Computed values

Task: estimate the r2SCAN+U result for HfMoO4 in I41/amd.
Answer: volume per atom 10 Å³/atom

Task: estimate the r2SCAN+U result for MnAsO4·H2O in C2/c.
Answer: volume per atom 11 Å³/atom
As measured, it has a volume of 9.94 Å³/atom (4 K, diffraction).

Task: estimate the r2SCAN+rVV10 result for MoTeSe in R3m.
Answer: volume per atom 23 Å³/atom

Q: What does r2SCAN meta-GGA give for SmSbO4 in P21/c?
A: The volume per atom is 13 Å³/atom.